First-principles data

Task: estimate the PBE+D3(BJ) result for trigonal Zr2SSeTe2 in #156.
Answer: theoretical density 5.879 g cm⁻³, ⟨dNN⟩ 2.726 Å and a 3.778 Å

Q: What does PBEsol give for tetragonal ZrCaO2Se in #123?
A: The theoretical density is 4.455 g cm⁻³, the ⟨dNN⟩ is 2.344 Å, the a is 4.085 Å, the c lattice constant is 5.410 Å and the average distance from the Ca site to its 12 nearest neighbors is 3.223 Å.

Task: estimate the PBEsol result for wurtzite boron phosphide in #186.
Answer: theoretical density 3.004 g cm⁻³, ⟨dNN⟩ 1.952 Å, a 3.180 Å, c lattice constant 5.275 Å and shortest interatomic distance involving B 1.952 Å
When BP (sphalerite, F-43m) is measured, the density is 2.97 g/cm³ (theoretical (X-ray) density).

Q: What does PBE give for AgNO3 in R3m?
A: The theoretical density is 4.223 g cm⁻³, the ⟨dNN⟩ is 1.556 Å, the a is 5.173 Å, the c lattice constant is 8.647 Å and the average distance from the Ag site to its 9 nearest neighbors is 2.716 Å.
As measured, AgNO3 (Pbca) has a density of 4.352 g/cm³ (given as specific gravity).

Q: What does PBEsol give for trigonal PbSi5C5Sn in #156?
A: The theoretical density is 5.242 g cm⁻³, the ⟨dNN⟩ is 1.983 Å, the a is 3.165 Å, the c lattice constant is 19.23 Å and the average distance from the Pb site to its 4 nearest neighbors is 3.072 Å.

Task: estimate the PBEsol result for zinc-blende CdS in F-43m (-0.5% biaxial strain in the (110) plane).
Answer: theoretical density 4.859 g cm⁻³, ⟨dNN⟩ 2.521 Å, minimum first-shell coordination distance d_min of Cd 2.521 Å, maximum distance from Cd to its first-shell neighbors 2.523 Å and out-of-plane strain normal to (110) 0.518 %
In experiments on unstrained CdS (cubic, F-43m), the density is 4.82 g/cm³.

Task: estimate the PBEsol result for hexagonal VZr2C in #194.
Answer: theoretical density 6.394 g cm⁻³, ⟨dNN⟩ 2.439 Å, a 3.208 Å, c lattice constant 14.30 Å and average distance from the V site to its 12 nearest neighbors 3.058 Å

Task: estimate the LDA result for rhombohedral Ba3CaO8 in #148.
Answer: theoretical density 4.989 g cm⁻³, ⟨dNN⟩ 1.802 Å, a 8.242 Å, c lattice constant 9.846 Å and average distance from the Ba site to its 6 nearest neighbors 2.669 Å

Task: estimate the PBE result for monoclinic In4AsP3 in #6.
Answer: theoretical density 4.796 g cm⁻³ and ⟨dNN⟩ 2.589 Å

Q: What does PBE+D3(BJ) give for tetragonal SnZnO2 in #99?
A: The theoretical density is 5.351 g cm⁻³, the ⟨dNN⟩ is 2.076 Å, the a is 3.888 Å, the c lattice constant is 4.436 Å and the average distance from the Zn site to its 4 nearest neighbors is 2.021 Å.

Task: estimate the PBE result for WAlN in P4/nmm.
Answer: theoretical density 9.947 g cm⁻³, ⟨dNN⟩ 2.347 Å, a 2.832 Å, c lattice constant 9.362 Å and average distance from the W site to its 5 nearest neighbors 2.162 Å

Q: What does PBEsol give for hexagonal AlZr6SiC4 in #187?
A: The theoretical density is 5.905 g cm⁻³, the ⟨dNN⟩ is 2.385 Å, the a is 3.311 Å, the c lattice constant is 19.27 Å and the average first-shell bond length around the Zr site is 2.309 Å.

Q: What does PBE give for orthorhombic chromium niobate in #65 (ferromagnetic (110) planes stacked antiferromagnetically)?
A: The theoretical density is 5.259 g cm⁻³ and the ⟨dNN⟩ is 1.994 Å.

Task: estimate the PBE result for monoclinic Zn4CdMg3Te8 in #6.
Answer: theoretical density 4.728 g cm⁻³, ⟨dNN⟩ 2.722 Å, a 7.779 Å, unit-cell parameter b 4.484 Å, c lattice constant 14.78 Å and β (conventional cell) 90.09 °

Task: estimate the r²SCAN result for tetragonal Zr3HfSi4Se4 in #107.
Answer: theoretical density 6.407 g cm⁻³, ⟨dNN⟩ 2.673 Å, a 5.042 Å, c lattice constant 17.95 Å and average first-shell bond length around the Se site 3.084 Å

Task: estimate the PBE result for monoclinic Pd4GeSi in #12.
Answer: theoretical density 9.596 g cm⁻³, ⟨dNN⟩ 2.522 Å, a 13.75 Å, unit-cell parameter b 3.875 Å, c lattice constant 8.520 Å and β (conventional cell) 126.6 °

Q: What does r²SCAN give for cubic SnPt2Li in #225?
A: The theoretical density is 13.70 g cm⁻³, the ⟨dNN⟩ is 2.728 Å, the a is 6.301 Å and the average distance from the Pt site to its 8 nearest neighbors is 2.728 Å.

Task: estimate the PBEsol result for rock-salt CsF in Fm-3m (+1.5% biaxial strain in the (001) plane).
Answer: theoretical density 4.667 g cm⁻³, ⟨dNN⟩ 2.954 Å, minimum first-shell coordination distance d_min of F 2.954 Å, maximum distance from F to its first-shell neighbors 3.024 Å and out-of-plane strain normal to (001) -0.821 %
In experiments on unstrained CsF (Fm-3m), the density is 4.64 g/cm³ (single crystal).

Task: estimate the PBE result for trigonal AlGa3PSb3 in #156.
Answer: theoretical density 4.729 g cm⁻³, ⟨dNN⟩ 2.575 Å, a 4.268 Å, c lattice constant 14.08 Å and average distance from the P site to its 4 nearest neighbors 2.518 Å

Q: What does PBEsol give for CuSe in Fm-3m?
A: The theoretical density is 7.343 g cm⁻³, the ⟨dNN⟩ is 2.526 Å, the a is 5.052 Å and the shortest interatomic distance involving Cu is 2.526 Å.
Measurements on CuSe (klockmannite, P63/mmc) find a density of 6.122 g/cm³ (298 K, X-ray density).

Task: estimate the rev-vdW-DF2 result for hexagonal In2NP in #187.
Answer: theoretical density 4.572 g cm⁻³, ⟨dNN⟩ 2.302 Å, a 3.986 Å, c lattice constant 7.247 Å and average distance from the In site to its 3 nearest neighbors 2.302 Å

Task: estimate the PBE result for tetragonal lanthanum copper oxysulfide in #129.
Answer: theoretical density 6.091 g cm⁻³, ⟨dNN⟩ 2.394 Å, a 3.996 Å, c lattice constant 8.556 Å and average distance from the S site to its 4 nearest neighbors 2.421 Å
When it is measured, the density is 6.14 g/cm³ (measured density) and a = 4, c = 8.53 Å.

Task: estimate the PBEsol result for tetragonal STO in #99.
Answer: theoretical density 5.156 g cm⁻³, ⟨dNN⟩ 2.072 Å, a 3.890 Å, c lattice constant 3.906 Å and shortest interatomic distance involving Ti 1.880 Å
In experiments on SrTiO3 (Pm-3m), the density is 5.12 g/cm³ (293 K).

Q: What does PBEsol give for tetragonal Cd2SeTe in #115?
A: The theoretical density is 5.749 g cm⁻³, the ⟨dNN⟩ is 2.695 Å, the a is 4.457 Å, the c lattice constant is 6.273 Å and the shortest interatomic distance involving Cd is 2.664 Å.

Task: estimate the PBEsol result for Y4In4AlGaN10 in Pm.
Answer: theoretical density 6.976 g cm⁻³, ⟨dNN⟩ 2.293 Å, a 5.755 Å, unit-cell parameter b 3.319 Å, c lattice constant 13.25 Å and β (conventional cell) 98.32 °

Q: What does PBEsol give for tetragonal Hf2BiKO6 in #123?
A: The theoretical density is 8.584 g cm⁻³, the ⟨dNN⟩ is 2.196 Å, the a is 4.073 Å, the c lattice constant is 8.174 Å and the average distance from the Bi site to its 12 nearest neighbors is 2.769 Å.

Task: estimate the PBEsol result for monoclinic Li5SbO5 in #12.
Answer: theoretical density 3.666 g cm⁻³, ⟨dNN⟩ 1.965 Å, a 9.672 Å, unit-cell parameter b 4.035 Å, c lattice constant 5.804 Å and β (conventional cell) 109.0 °
As measured, Li5SbO5 (C2/m) has a = 9.724, b = 3.984, c = 5.792 Å (powder neutron diffraction, on the paper's own axes).

Q: What does r²SCAN give for cubic PZO?
A: The theoretical density is 7.982 g cm⁻³, the ⟨dNN⟩ is 2.253 Å, the a is 4.161 Å and the average distance from the Zr site to its 6 nearest neighbors is 2.081 Å.
As measured, it has a density of 7.9826 g/cm³ (cubic perovskite, 520 K, X-ray density from lattice constant) and a = 4.16 Å (cubic perovskite, paraelectric, 523 K).

Q: What does PBEsol give for tetragonal ruthenium(IV) oxide in #141?
A: The theoretical density is 6.248 g cm⁻³, the ⟨dNN⟩ is 1.958 Å, the a is 3.803 Å, the c lattice constant is 9.782 Å and the average distance from the Ru site to its 6 nearest neighbors is 1.965 Å.
Measurements on RuO2 (rutile, P42/mnm) find a density of 7.1 g/cm³.

Q: What does PBE+D3(BJ) give for TaMoS2Te2 in P-6m2?
A: The theoretical density is 7.819 g cm⁻³, the ⟨dNN⟩ is 2.596 Å, the a is 3.369 Å, the c lattice constant is 12.88 Å and the average distance from the Mo site to its 6 nearest neighbors is 2.708 Å.

Q: What does r²SCAN give for orthorhombic PdPt in #74?
A: The theoretical density is 16.57 g cm⁻³, the ⟨dNN⟩ is 2.772 Å, the a is 5.543 Å, the unit-cell parameter b is 7.845 Å and the c lattice constant is 5.560 Å.

Q: What does PBEsol give for Rb2SeCl3I3 in R3m?
A: The theoretical density is 3.880 g cm⁻³, the ⟨dNN⟩ is 2.809 Å, the a is 7.742 Å, the c lattice constant is 18.23 Å and the average distance from the Se site to its 3 nearest neighbors is 2.447 Å.